crystal & symmetry & functional & theoretical energy gap [eV] & measured \\
\hline
K3NbSe4 & #217 & HSE06 & 2.5 & - \\
Aurivillius-phase BaBi2Ta2O9 & #139 & HSE06 & 3.5 & - \\
PdHg4 & #229 & r2SCAN & 0.0 & - \\
ordered Ta0.5Nb0.5O2Br & #8 & HSE06+D3 & 2.8 & - \\
CsLuCdTe2Se & #63 & r²SCAN+rVV10 & 2.0 & - \\
Li2PdCu & Immm & r2SCAN & 0.0 & - \\
PtSnTe & #198 & HSE06 & 0.2 & - \\
H2B2P2O7 & P21212 & r2SCAN & 7.1 & - \\
ordered BaCd0.5Zn0.5O2 & #8 & r2SCAN & 2.1 & - \\
ordered GeTe0.25Se0.75 & #156 & HSE06 & 0.2 & - \\
La3Lu & #139 & r2SCAN & 0.0 & - \\
LiSbSe2 & P-3m1 & r²SCAN+D4 & 0.9 & - \\
TlCl & #225 & r2SCAN & 2.7 & TlCl (Pm-3m): band gap 3.22 eV (indirect) \\
CaIrInH6 & F-43m & HSE06 & 1.1 & - \\
ordered RbHg0.5Zn0.5P & #44 & r²SCAN+rVV10 & 0.3 & - \\
Cd2P2Se6 & R-3 & DD-RSH-CAM with spin-orbit coupling & 2.5 & band gap 2.29 eV \\